Calculated properties

Q: What does DFT-PBEsol give for SnGe2C3 in Imm2?
A: The enthalpy of formation is 0.5 eV atom⁻¹.

Task: estimate the SevenNet-0 (machine-learned potential) result for La2ScAlO6 in P-6m2.
Answer: enthalpy of formation -3.3 eV atom⁻¹

Q: What does r2SCAN+rVV10 give for Ga3B3N5As in P3m1 (at 0.5 GPa)?
A: The volumetric strain is -0.363 %.

Task: estimate the DFT-PBE result for wolframite-type ScTaO4 in P2/c.
Answer: average of the 8 shortest interatomic distances from the Sc site 2.413 Å

Task: estimate the DFT-PBE result for Au2AgSn in P-6m2.
Answer: density of electronic states g(E) within roughly 0.2 eV on either side of the Fermi level 0.493 states/eV per atom

Task: estimate the DFT (LDA) result for h-BN in P63/mmc (-0.75% uniaxial strain along [1-100]).
Answer: average electron effective mass 0.53 m_0

Task: estimate the DFT-PBEsol result for B1 ZrC.
Answer: volume per atom 13 Å^3/atom
Measurements on it find a volume of 12.98 Å³/atom (298 K, diffraction).

Q: What does PBE+D3(BJ) give for ScAgBr4 in P2/m (-2.4% uniaxial strain along [001], other dimensions held)?
A: The ⟨dNN⟩ is 2.677 Å, the minimum distance from Sc to its nearest neighbors is 2.626 Å and the maximum distance from Sc to its first-shell neighbors is 2.692 Å.

Q: What does DFT-PBEsol give for GaAlS3 in Cc (+1.5% biaxial strain in the (001) plane)?
A: The average electron effective mass is 0.31 m_0.

Task: estimate the DFT-PBEsol result for a 2D sheet of MnBiSbSe4.
Answer: electron affinity χ 4.6 eV

Task: estimate the DFT-PBE result for In4Au3P7 in R3m.
Answer: volume per atom 24 Å^3/atom

Task: estimate the PET-OMat-S (machine-learned potential) result for SbAlNP in P3m1.
Answer: GH 19.64 GPa, E_VRH 54.15 GPa, C11 124.5 GPa, C12 89.49 GPa, C13 41.41 GPa and C33 97.29 GPa